Task: estimate the r2SCAN+rVV10 result for copper zinc silicon selenide (space group Pc, #7).
Answer: calculated band gap 1.23 eV
As measured, Cu2ZnSiSe4 (Pc) has a band gap of 2.22 eV (wurtz-kesterite, direct).

Q: What does HSE06 give for Gd2TiO5 (space group Pnma)?
A: The calculated band gap is 5.15 eV.

Task: estimate the r2SCAN result for Hf4ZrNbSi4 (space group P4/m).
Answer: calculated band gap 0.00 eV

Q: What does r2SCAN+rVV10 give for ferrous orthosilicate olivine?
A: The calculated band gap is 0.38 eV.

Task: estimate the PBEsol result for La16Si11V (space group P-4, #81).
Answer: calculated band gap 0.00 eV

Task: estimate the r2SCAN result for HgTi3N2 (space group P63/mmc).
Answer: calculated band gap 0.00 eV

Q: What does r2SCAN+rVV10 give for antiperovskite BPbSc3?
A: The calculated band gap is 0.00 eV.

Q: What does HSE06 give for benitoite-type BaO9Si3Ti?
A: The calculated band gap is 5.04 eV.

Q: What does HSE06 give for ClO8Pb2Se2V (space group P2_1, #4)?
A: The calculated band gap is 2.49 eV.
As measured, ClO8Pb2Se2V (monoclinic) has a band gap of 2.41 eV.

Task: estimate the HSE06 result for PbZn2GeN4 (space group Pmn21).
Answer: calculated band gap 1.11 eV

Q: What does HSE06 give for BiGdTe3 (space group R-3m, #166)?
A: The calculated band gap is 1.38 eV.

Q: What does G0W0 with spin-orbit coupling give for BeTe2Zn (space group I-42d, #122)?
A: The calculated band gap is 2.88 eV.

Q: What does HSE06 give for Hg4MnTe4S (space group I-4)?
A: The calculated band gap is 0.71 eV.

Q: What does DD-RSH-CAM with spin-orbit coupling give for Ba2Br2Te (space group Pnma, #62)?
A: The calculated band gap is 3.44 eV.

Q: What does DD-r2SCANH with spin-orbit coupling give for HfN2Sr (space group P4/nmm, #129)?
A: The calculated band gap is 2.97 eV.

Q: What does DD-r2SCANH with spin-orbit coupling give for ordered Mg0.2Cd0.8O (space group I4/m, #87)?
A: The calculated band gap is 1.96 eV.

Task: estimate the B3LYP result for O15SeZn16 (space group Cm, #8).
Answer: calculated band gap 2.41 eV

Q: What does HSE06 give for BiCuO8W2 (space group P-1, #2)?
A: The calculated band gap is 2.55 eV.
Experiment gives it a smallest direct gap of 1.97 eV (triclinic, powder, steady-state photoluminescence).

Task: estimate the r2SCAN+rVV10 result for GeILa (space group P-3m1, #164).
Answer: calculated band gap 0.00 eV

Task: estimate the HSE06 result for AgGaSe3Zn (space group I-42d, #122).
Answer: calculated band gap 1.50 eV

Task: estimate the PBEsol result for CuAl2-type iron digermanide.
Answer: calculated band gap 0.00 eV
When it is measured, the band gap is 0 eV (metallic, no gap).

Task: estimate the DD-r2SCANH with spin-orbit coupling result for BaZnS2 (space group Pnma).
Answer: calculated band gap 3.33 eV

Task: estimate the an optimally tuned hybrid with spin-orbit coupling result for O4SnTi (space group Cmmm, #65).
Answer: calculated band gap 3.85 eV

Q: What does HSE06 give for Ba2CaO6Se (space group Fm-3m, #225)?
A: The calculated band gap is 4.26 eV.